DFT results

vulcanite CuTe (Pmmn, orthorhombic) / r2SCAN+D3(BJ) (remark: without LO-TO splitting) / highest Γ-point phonon frequency: 211 1/cm
MgCdGe₂As₄ (I4̄, tetragonal), -1% uniaxial strain along [100] / HSE06 / lowest zone-center optical phonon frequency (negative if imaginary): 59.64 1/cm
CdHgZn₂S₄ (R3m, rhombohedral) / r²SCAN / theoretical density: 5.275 g/cc / mean nearest-neighbour distance: 2.403 Å / unit-cell edge length a: 3.972 Å / c: 39.54 Å / average S-site bond length (4 nearest neighbors): 2.449 Å
Au2Br3Cl (Pm), at 8 GPa / LDA / mean atomic volume: 19.9 A^3/atom
anticotunnite Li₂O, +1.6% uniaxial strain along [100] / HSE06 / mean atomic volume: 7.6 A^3/atom [lab value: unstrained Li2O (Fm-3m): volume = 8.18 Å³/atom (diffraction)]
ScLa (P3̄m1, trigonal) / r2SCAN+SOC / calculated band gap: 0.00 eV
Ir₂AuZn₃ (P4/mmm, tetragonal) / PET-OMAD-S (machine-learned potential) / shear modulus (VRH average): 63.24 GPa / polycrystalline Young's modulus (Hill): 170.3 GPa / elastic constant C11: 222.3 GPa / elastic constant C12: 169.8 GPa / elastic constant C13: 154.9 GPa / elastic constant C33: 261.7 GPa
Mg4P6N12S (I-43m) / PBEsol / mean atomic volume: 12.4 A^3/atom [lab value: volume = 12.37 Å³/atom (diffraction)]